{"formula": "KBaBi", "sg": "F-43m", "xc": "LDA", "remark": "doubtful", "static dielectric constant κ": 10.0}
{"formula": "RaAgSH", "sg": "P4/nmm", "xc": "PBEsol", "static dielectric constant κ": 16.0}
{"formula": "ordered In₀.₅Al₀.₅P", "sg": "P4̄m2", "case": "uniaxial [001] strain of +3%", "xc": "PBEsol", "static dielectric constant κ": 12.3}
{"formula": "GaAl₅As₆", "sg": "Pmm2", "case": "at 1 GPa", "xc": "PBEsol", "remark": "doubtful", "static dielectric constant κ": 12.0}
{"formula": "Mg₃CdPbSeTe₄", "sg": "Cm", "xc": "GAM", "static dielectric constant κ": 10.4}
{"formula": "lithium bismuthate", "sg": "R3c", "case": "lattice parameters set to LiNbO₃ values", "xc": "PBEsol", "remark": "doubtful", "static dielectric constant κ": 15.2}
{"formula": "AgVF6", "sg": "R-3", "xc": "PBEsol", "remark": "doubtful", "static dielectric constant κ": 9.1}
{"formula": "Na₃LuCl₆", "sg": "R3̄", "xc": "PBEsol", "static dielectric constant κ": 6.6}
{"formula": "strontium pyroniobate", "sg": "C2/m", "xc": "PBEsol", "static dielectric constant κ": 11.7, "experiment": "Sr2Nb2O7 (Cmc21): static permittivity 42 (at 100 kHz)"}
{"formula": "dolomite CaMgC2O6", "sg": "R-3", "case": "-0.8% uniaxial strain along [11-20]", "xc": "r²SCAN", "static dielectric constant κ": 7.5, "experiment": "unstrained CaMgC2O6 (dolomite, R-3): static permittivity 6.8"}
{"formula": "MgCdSeTe", "sg": "R3m", "case": "(101̄0) in-plane biaxial strain of +1%", "xc": "PBEsol", "remark": "doubtful", "static dielectric constant κ": 9.6}
{"formula": "alpha-lithium nitride", "case": "(0001) in-plane biaxial strain of +2%", "xc": "AM05", "remark": "doubtful", "static dielectric constant κ": 11.9, "experiment": "unstrained Li3N (P6/mmm): static permittivity 6 (along c, infrared reflectivity)"}
{"formula": "yttrium heptatantalate", "sg": "P6̄c2", "case": "(0001) in-plane biaxial strain of +1%", "xc": "PBEsol", "static dielectric constant κ": 42.2}
{"formula": "KF₂H", "sg": "R3̄m", "xc": "PBEsol", "static dielectric constant κ": 4.5}
{"formula": "Ba₂ScNbO₆", "sg": "Amm2", "xc": "PBEsol", "static dielectric constant κ": 34.3, "experiment": "Ba2ScNbO6 (phase not stated): static permittivity 35.7 (ceramic, microwave)"}
{"formula": "ZnInPTe", "sg": "R3m", "xc": "N12", "remark": "doubtful", "static dielectric constant κ": 12.7}
{"formula": "cesium diuranate", "sg": "C2/m", "xc": "PBEsol", "static dielectric constant κ": 13.9}
{"formula": "Ba2PbTiO6", "sg": "Fm-3m", "case": "+1% biaxial strain in the (001) plane", "xc": "PBEsol", "static dielectric constant κ": 57.4}
{"formula": "vacancy-ordered double perovskite cesium chloroplatinate", "case": "uniaxial [110] strain of -0.8%", "xc": "PBEsol", "static dielectric constant κ": 5.6}
{"formula": "Na4UO5", "sg": "I4/m", "case": "+0.75% uniaxial strain along [001]", "xc": "PBEsol", "static dielectric constant κ": 11.6}
{"formula": "H₈NC₃Cl", "sg": "P2₁/c", "xc": "PBEsol", "static dielectric constant κ": 4.1}
{"formula": "ordered Sn₀.₂₅Si₀.₇₅O₂", "sg": "C2", "case": "+4.5% (001) biaxial strain, out-of-plane dimension fixed", "xc": "PBEsol", "remark": "doubtful: the cells may differ in a second way, such as a distortion that only some of them made, so their differences needn't come from the stated change", "static dielectric constant κ": 4.5}
{"formula": "RbNaBa₂P₂", "sg": "P4̄m2", "xc": "PBEsol", "remark": "doubtful", "static dielectric constant κ": 12.7}
{"formula": "boron nitride", "sg": "F4̄3m", "case": "(111) in-plane biaxial strain of -1%", "xc": "PBEsol", "static dielectric constant κ": 6.8, "experiment": "unstrained BN (cubic, F-43m): static permittivity 7.1 (300 K, IR reflectivity)"}